Q: What does PBEsol give for Cu2CrGeSe4 [I-42m]?
A: The volume is 21.6 A^3/atom.

Q: What does PBEsol give for Ni$_{2}$TiHfGe$_{4}$ [P4mm]?
A: The bulk modulus B is 137 GPa.

Task: estimate the r2SCAN result for BiInAu$_{3}$ [P3m1] ((0001) plane strained biaxially by +2%) (remark: doubtful).
Answer: E$_{strained}$ − E$_{unstrained}$ 5.925 meV per atom

Task: estimate the r2SCAN result for PtCePO [P4/nmm] (under 8 GPa) (remark: doubtful: the average over energy may be far from the value at the Fermi level itself, and can even change the other way).
Answer: mean density of states in a window of roughly ±0.2 eV centred on E$_{F}$ 1.046 states/eV per atom

Q: What does PBEsol give for thortveitite (Sc$_{2}$Si$_{2}$O$_{7}$) [C2/m] (under 5 GPa)?
A: The directionally averaged hole effective mass (harmonic mean) is 2.846 m0.

Task: estimate the PBEsol result for CeAgCd2 [Fm-3m, no. 225].
Answer: computed E$_{g}$ 0.00 eV

Task: estimate the PBEsol result for TiSnO$_{3}$ [Amm2] (remark: without LO-TO splitting).
Answer: highest Γ-point phonon frequency 621 cm-1
Measurements on TiSnO3 (R-3) find a highest zone-centre phonon of 706 cm⁻¹ (powder, 300 K, Raman).

Q: What does HSE06 give for BeCd$_{5}$S$_{5}$Te [P3m1]?
A: The computed E$_{g}$ is 0.75 eV.